Computed values

When Ga3Ti4Y4Ge (I4mm) is calculated with HSE06, the calculated band gap Eg is 0.00 eV.

When Al2Co2Si (C2/m) is calculated with HSE06, the calculated band gap Eg is 0.00 eV.

Experiment gives unstrained ZnO (wurtzite, P63mc) a band gap of 3.37 eV (bulk). We ran r²SCAN on B1 ZnO (uniaxially strained by -1.5% along [001]) and found that its calculated band gap Eg is 1.46 eV.

When Pt2PdSrO6 (Cmmm) (under biaxial strain of +1.5% in the (100) plane) is calculated with AM05, the calculated band gap Eg is 0.00 eV.

We ran PBEsol on PbSnMgTe3 (Imm2) and found that its calculated band gap Eg is 0.00 eV.

When Zn4Si3GeN8 (P1) (at 1.5 GPa) is calculated with r²SCAN, the calculated band gap Eg is 3.62 eV.

When Al2SiO (I-42d) is calculated with TASK, the calculated band gap Eg is 0.00 eV.

When InHgSe (P-6m2) (keeping the HgAlSe lattice) is calculated with LDA, the calculated band gap Eg is 0.00 eV.

When In3Ga3As2Bi4 (Pmm2) is calculated with EV93, the calculated band gap Eg is 0.00 eV.

We ran HISS on Al8PtNi3 (Pm-3m) and found that its calculated band gap Eg is 0.00 eV.

We ran PBEsol on Ge4SSe2Te (P2/m) and found that its calculated band gap Eg is 0.00 eV.

We ran HSEsol on AgCo3C (Pm-3m) and found that its calculated band gap Eg is 0.00 eV.

We ran HSEsol on InSc2N3 (P2/m) and found that its calculated band gap Eg is 1.82 eV.

In the lab, GaAu (Pnma) shows a band gap of 0 eV (a metal, no gap). When GaAu (Pnma) is calculated with r²SCAN, the calculated band gap Eg is 0.00 eV.

We ran HSE06 on MoSeTe (R3m) (+3% biaxial strain in the (0001) plane, other dimensions held) and found that its calculated band gap Eg is 0.88 eV.

In experiments on MgO (Fm-3m), the band gap is 7.7 eV (rock salt). When MgO (Fm-3m) is calculated with GW (G₀W₀@r2SCAN), the calculated band gap Eg is 7.64 eV.

We ran TPSSh on B2NP (P-4m2) and found that its calculated band gap Eg is 1.12 eV.

We ran LAK on InAgSb2 (Pmm2) and found that its calculated band gap Eg is 0.00 eV.

When In2Ga2N3Sb (R3m) is calculated with AM05, the calculated band gap Eg is 0.00 eV.

We ran HSE06 on W2CSi (Pmn21) and found that its calculated band gap Eg is 0.00 eV.

In experiments on TlInTe2 (I4/mcm) at ambient pressure, the band gap is 0.86 eV (indirect). When tetragonal TlInTe2 (I4/mcm) (at 4.5 GPa) is calculated with rSCAN, the calculated band gap Eg is 0.22 eV.

When Mg2Sr4Sb3As (Cm) is calculated with LDA, the calculated band gap Eg is 0.89 eV.

We ran optB88-vdW on Al5N2As3 (R3m) and found that its calculated band gap Eg is 0.00 eV.

We ran PBE0 on Ge2BiSbTe5 (R3m) (remark: doubtful) and found that its calculated band gap Eg is 0.84 eV.